SevenNet-l3i5 (machine-learned potential) gives tetragonal Co6SiSb (space group P4/mmm) (uniaxially strained by -0.75% along [001]) an average volume per atom of 11.9 Å3/atom.
r2SCAN+rVV10 gives rhombohedral Cd3Mg2Se4Te (space group R3m) a mh* (harmonic average over directions) of 0.351 mₑ.
In experiments on SiO2 (P42/mnm), the highest zone-centre phonon is 966.2 cm⁻¹ (Raman). DFT (PBEsol) gives SiO2 (space group P6222) (remark: without LO-TO splitting) a maximum zone-center phonon frequency (no LO-TO splitting) of 1179 cm⁻¹.
LDA (VWN) gives cubic tantalum sulfide TaS2 (space group Pa-3) a D(E) averaged from about 0.4 eV below to about 0.4 eV above EF of 0.883 states/eV per atom.
r2SCAN meta-GGA gives hexagonal Zr4AuC2As (space group P-6m2) a D(E) averaged from about 0.2 eV below to about 0.2 eV above EF of 0.455 states/eV per atom.
DFT (PBEsol) predicts that cubic Ta-Co-Cu compound TaCo2Cu (space group Fm-3m) has a ρ of 12.52 g/cm3, a mean nearest-neighbour (NN) spacing of 2.499 Å, a lattice parameter a of 5.772 Å and a ⟨d⟩ from the Ta site to its 12 NNs of 2.628 Å.
DFT-LDA gives trigonal Ti-Mo-Pd compound Ti3MoPd2 (space group P-3m1) (external pressure of 16 GPa) a D(E) averaged from about 0.4 eV below to about 0.4 eV above EF of 0.962 states/eV per atom.
r2SCAN meta-GGA gives zircon-type YVO4 an effective mass of electrons of 1.19 mₑ.